| Compound | Symmetry | Case | Functional | Remark | Result | experiment |
|---|---|---|---|---|---|---|
| Mg2CdO3 (magnesium cadmium oxide) | No. 164 | P atom occupying an O lattice site (next to 3 Cd and 3 Mg), 1 in 12 | PBEsol | doubtful | net magnetic moment of the simulation cell (spin only) 0.366 μB; maximum spin magnetic moment on a single atom 0.103 μB | - |
| CdCl2 (cadmium chloride) | - | Br atom occupying a Cl lattice site in a sheet, 1 in 24 | r2SCAN | - | E_vac − E_CBM 3.73 eV | - |
| δ-WN | P-6m2 | Sb substituting for W, 25% Sb | PBEsol | - | cell parameter a 2.952 Å; lattice parameter c 2.968 Å; average distance from the dopant site to its 6 nearest neighbors 2.359 Å; relative change in volume per atom 10.37 % | - |
| W-Mo compound W2Mo | No. 139 | (001)-oriented surface, 9.4 Å film | PBEsol | - | average nearest-neighbor distance 2.648 Å; height difference between the highest and lowest nuclei in the film 7.529 Å; closest atom–atom distance 2.616 Å | - |
| MgCr2O4 (magnesium chromium oxide) | No. 141 | - | r2SCAN | - | cell parameter a 5.925 Å; lattice parameter c 8.258 Å | a = 5.892, c = 8.317 Å (diffraction) |
| zinc-blende InP | F-43m | (110) surface, 4.2 Å film | optB86b-vdW | - | ionisation energy 5.51 eV | ionisation energy = 5.85 eV ((110) face, photoemission) |
| HfTiSi4 | Amm2 | (010) surface, 7.2 Å film | r2SCAN | - | E_vac − E_F 4.57 eV | - |
| Au-Bi compound Au2Bi | No. 227 | - | PBEsol | - | density of states N(E) averaged over approximately E_F ± 0.4 eV 0.246 states/eV per atom | - |
| (111) Au surface | - | 9.6 Å film | r2SCAN | - | E_vac − E_F 5.21 eV | work function = 5.31 eV (fcc, (111) face) |
| Cu2Zn | Cmcm | (001) surface, 9.2 Å film | PBEsol | doubtful | density of states N(E) averaged over approximately E_F ± 0.2 eV 0.292 states/eV per atom | - |
| HfVO4 (hafnium vanadium oxide) | - | (010)-oriented film, about 13 Å thick ({110} on the underlying tetragonal axes), with Se for the outermost O | LDA | - | computed energy gap 0.00 eV | - |
| Fe2Ni2AsP | No. 166 | - | PET-OMat-S (machine-learned potential) | - | volume per atom 12.5 Å³/atom | - |